Calculated properties

At the DD-r2SCANH level, ZnSe (space group P6_3mc) shows a theoretical direct band gap of 2.842 eV. In the lab, ZnSe (F-43m) shows a band gap of 2.7 eV (bulk).
According to AM05, B1 AlN (P = 20 GPa) has a theoretical direct band gap of 6.599 eV. As measured, AlN (F-43m) has a smallest direct gap of 5.93 eV (film, spectroscopic ellipsometry).
At the HSE06 level, AgAu2PS4 (space group I-42m) shows a theoretical direct band gap of 1.312 eV.
According to HSE06+D3(BJ), ZrTiSnS6 (space group P3m1) (+1% uniaxial deformation along [11-20]) has a theoretical direct band gap of 1.143 eV, an elastic strain energy of 0.899 meV per atom and a σ (uniaxial, tension positive) of 1.397 GPa.